[vdW-DF-cx] tetragonal Ni2B (nickel boride) (I4/mcm, No. 140): lattice constant a = 4.937 Å, lattice constant c = 4.229 Å; vs expt.: a = 4.991, c = 4.247 Å (XRD)
[r2SCAN+D3] monoclinic Rb2Zn3(SeO3)4 (P21/c, No. 14): lattice constant a = 14.071 Å, lattice constant b = 6.990 Å, lattice constant c = 14.595 Å, cell angle β = 94.22 degrees
[r2SCAN+rVV10] rock-salt NaF (Fm-3m): bulk modulus = 57 GPa; vs expt.: bulk modulus = 46.5 GPa (rocksalt, 293 K)
[HSEsol] monoclinic Rb5Li6B11O22 (C2, No. 5): volume = 12.2 Å³/atom; vs expt.: volume = 12.34 Å³/atom (153 K, diffraction)
[RPBE] rock-salt SrO (Fm-3m): highest phonon at Γ with LO-TO splitting = 433 cm⁻¹, LO phonon at Γ = 433 cm⁻¹; vs expt.: zone-centre LO phonon = 487 cm⁻¹ (cubic)
[r2SCAN+D4] gamma-Ni2SiO4: elastic constant C33 = 391 GPa, elastic constant C44 = 106 GPa, elastic constant C66 = 106 GPa; vs expt.: C44 = 106 GPa (spinel, single crystal, 298 K)
[r2SCAN+D4] diamond-cubic Ge (Fd-3m): TO phonon at Γ = 300 cm⁻¹, LO phonon at Γ = 300 cm⁻¹; vs expt.: zone-centre TO phonon = 37.3 meV (zone-centre optical phonon), zone-centre LO phonon = 301 cm⁻¹ (diamond, 298 K)
[r2SCAN+rVV10] orthorhombic Ca2CuO3 (calcium copper oxide) (Immm, No. 71): bulk modulus = 129 GPa